Computed values

When W$_2$SSe$_3$ in P3m1 is calculated with vdW-DF, the cell volume per atom is 22 Å³/atom.

We ran PBE+D3(BJ) on In$_2$GaTe$_2$S$_2$ in Pm and found that its theoretical band gap E$_g$ is 0.0 eV.

We ran r2SCAN meta-GGA on BaCaHf$_2$O$_6$ in P4/mmm and found that its formation energy per atom is -3.6 eV per atom.

When CdI2-type PtSe$_2$ (biaxially strained by +3% in the (0001) plane) is calculated with DFT-LDA, the cell volume per atom is 20 Å³/atom. As measured, unstrained PtSe2 (P-3m1) has a volume of 20.18 Å³/atom (diffraction).

We ran r2SCAN+rVV10 on Al$_4$P$_3$As in Amm2 (remark: doubtful: it includes the strain energy of another functional's geometry) and found that its formation energy per atom is -0.7 eV per atom.

We ran PBE+D3(BJ) on VReS3Te in P3m1 and found that its net magnetization is 0.1 Bohr magnetons per atom.

When AsAlN$_2$ in P3m1 is calculated with DFT (PBEsol), the cell volume per atom is 14 Å³/atom.

When LiSbS$_2$ in R-3m is calculated with PET-MAD-S 1.6 (machine-learned potential) (remark: without LO-TO splitting), the highest optical phonon frequency at Γ is 280 cm^-1.